DFT results

1. Cd4ZnTe5 [Imm2], (100) surface, 4.6 Å film: DFT-PBEsol IP 5.43 eV
2. Sb4AsTe4Br, neutral tellurium monovacancy (site 1 of 4) in a sheet, 20-atom cell: HSE06@PBE (remark: doubtful) IP 5.52 eV
3. HfSSe [P3m1], sheet, 5 layers: DFT-r2SCAN (remark: doubtful) IP 5.85 eV
4. Al2TeS, sheet: DFT-r2SCAN (remark: doubtful) IP 5.22 eV
5. ordered AgCl0.5Br0.5 [R-3m, #166], (11-20) surface, 4.1 Å film: HSE06@PBE IP 7.57 eV
6. P, sheet: DFT (LDA) IP 6.34 eV
7. Sc2InAlN4 [C2/m, #12], (010) surface, 7.9 Å film: DFT-PBE IP 4.01 eV
8. 3R-molybdenum disulphide, 2D sheet, 3 layers: HSE06@PBE (remark: doubtful) IP 5.49 eV [measured: MoS2 (2H monolayer, P63/mmc): ionisation energy 6.02 eV (monolayer, UPS)]
9. CuPt-ordered In0.5Ga0.5Sb, (11-20) surface, 9.1 Å film: AM05 IP 4.45 eV
10. tantala [Cmmm, #65], (010) surface, 6.5 Å film: DFT (LDA) IP 5.94 eV
11. InGa2Al3Sb6 [C2, #5], (100) surface, 20.0 Å film: DFT (LDA) IP 4.82 eV
12. ordered Hf0.5Zr0.5O2 [I41/a, #88], (110) surface, 7.1 Å film: DFT-PBE IP 5.77 eV
13. ordered W0.5Mo0.5Te2 [Pmma, #51], 2D sheet, 2 layers: rev-vdW-DF2 IP 4.97 eV
14. Sb2Se2Te [R3m], sheet, 1 layer: HSE06@PBE (remark: doubtful) IP 5.61 eV
15. InAu2BiSb2 [R3m], (11-20) surface, 4.6 Å film: DFT-PBE IP 4.51 eV
16. rhombohedral bismuth(III) selenide [R-3m, #166], 2D sheet, 1 layer: PBE+D3(BJ) IP 5.96 eV